First-principles data

With PBEsol, we obtain for ordered Sc<sub>0.75</sub>Al<sub>0.25</sub>N (P2<sub>1</sub>/m, #11) (-3.6% (001) biaxial strain, out-of-plane dimension fixed) an elastic strain energy of 52.24 meV/atom and a mean in-plane normal stress in the tension-positive convention of -23.56 GPa.
With r²SCAN, we obtain for TiSi (titanium monosilicide) (P4/nmm, #129) (remark: without LO-TO splitting) a top zone-centre optical mode of 282 cm^-1.
With LDA, we obtain for Ge<sub>2</sub>VSbTe<sub>5</sub> (P3m1, #156) (ε<sub>biax</sub> = -0.75% in the (0001) plane) a mean density of states in a window of roughly ±0.2 eV centred on E<sub>F</sub> of 0.460 states/eV per atom, a spin polarization around the Fermi energy of 93.68 % and a maximum site-projected spin moment of 1.978 μ_B.
Calculations on WN (tungsten mononitride) (P6<sub>3</sub>/mmc, #194) (ε<sub>biax</sub> = -1.5% in the (0001) plane) with PBEsol yield a strain perpendicular to the (0001) plane of 0.882 %.
With HSE06@PBE, we obtain for CsSrBr<sub>3</sub> (cesium strontium bromide) (P1, #1) a calculated minimum direct band gap of 5.487 eV.
Calculations on Pd<sub>2</sub>SbHg (Fm-3m, #225) with PBEsol yield a mean density of states in a window of roughly ±0.2 eV centred on E<sub>F</sub> of 0.349 states/eV per atom.
With PBEsol, we obtain for NbWVSi<sub>6</sub> (Fmm2, #42) a mean density of states in a window of roughly ±0.2 eV centred on E<sub>F</sub> of 0.320 states/eV per atom.
Calculations on AgAlPt3O8 (R3m) ((0001) in-plane biaxial strain of -1%) with MACE-MPA-0+D3(BJ) (machine-learned potential) yield a volume of 11.7 Å³ per atom.
Calculations on AgNbS<sub>3</sub> (R3c, #161) (uniaxial strain ∥ [1-100]: +2.4%) with MACE-MPA-0+D3(BJ) (machine-learned potential) yield an elastic strain energy of -10.75 meV/atom and a stress along the uniaxial loading direction (positive for tension) of 1.569 GPa.
With r2SCAN+D3(BJ), we obtain for Nb3ReS4Se4 (P3m1) ((0001) in-plane biaxial strain of +2%) a unit-cell edge length a of 3.442 Å, a c-axis length of 24.55 Å, a calculated density of 5.994 g/cm^3, a mean distance to the closest neighbouring atom of 2.505 Å, a shortest Se–neighbor distance in the first coordination shell of 2.532 Å and a longest Se–neighbour distance in the first coordination sphere of 2.617 Å.
With LDA, we obtain for CoB (cobalt monoboride) (Pnma, #62) (+2% strain along [100], no Poisson relaxation) (remark: doubtful) a mean density of states in a window of roughly ±0.2 eV centred on E<sub>F</sub> of 0.219 states/eV per atom.
Calculations on InAlN2 (P3m1) (+1.5% uniaxial strain along [0001]) with PBEsol yield a volume of 13.0 Å³ per atom.
With PET-OMat-S (machine-learned potential), we obtain for GaAl<sub>2</sub>N<sub>3</sub> (P3m1, #156) (+2% (11-20) biaxial strain, out-of-plane dimension fixed) an elastic strain energy of 12.06 meV/atom and a mean in-plane normal stress in the tension-positive convention of 8.456 GPa.
With PET-OMAD-S (machine-learned potential), we obtain for Ag<sub>6</sub>GaSb (P-6m2, #187) (remark: without LO-TO splitting) a top zone-centre optical mode of 153 cm^-1.
Calculations on fluorite-type PtSn<sub>2</sub> (Fm-3m, #225) with PBEsol yield a volume of 22.4 Å³ per atom. In experiments on it, the volume is 22.25 Å³/atom (diffraction).
With GW (G₀W₀@PBE), we obtain for h-magnesium oxide (+2.25% strain along [0001], no Poisson relaxation) a calculated E<sub>gap</sub> of 5.26 eV. When unstrained MgO (Fm-3m) is measured, the band gap is 7.6 eV.